Calculated properties

The H_i defect in CuNbCl6 in Cm, no. 8 was studied in the study of a defect (r2SCAN+rVV10, against HSE06's band edges, with one trapped carrier's self-interaction removed), where its defect formation energy at mid-gap under the most favorable growth conditions equals 0.50 eV.

Gd2BiO4Cl in P4mm, no. 99 was studied in BEEF-vdW, where its calculated density equals 7.17 g/cc.

Pt6Pb4P in P-6m2, no. 187 was studied in r2SCAN, where its net magnetization equals 0.00 μB per atom.

Within RPBE with the computational hydrogen electrode, Pd3Au/Ir(111) is found to have an oxygen reduction overvoltage of 0.528 V and a hydrogen evolution reaction (HER) overpotential of 0.01 V.

Within PBEsol, Pt2InSn in P-6m2, no. 187 is found to have a calculated density of 12.96 g/cc and a density of states at the Fermi level of 0.35 per eV per atom.

GaN: the GaN(10−10) surface with 1 O and 3 H added, structure d10680 was studied in PBEsol, where its energy relative to the initial configuration equals -0.75 eV.

In experiments on ZnSe (P63mc), the volume is 22.39 Å³/atom (diffraction). wurtzite ZnSe in P63mc, no. 186 was studied in r2SCAN+rVV10, where its volume equals 22.4 Å3/atom.

Within HSE06+D3, KNaO in P4/nmm is found to have a ΔH_f of -1.30 eV atom⁻¹.